Benchmark for K2Mn3(HPO3)4 (R-3m)

Volume. Calculations give 12.07 Å³/atom with r²SCAN+U. In the lab it is 12.15 Å³/atom (293 K, diffraction).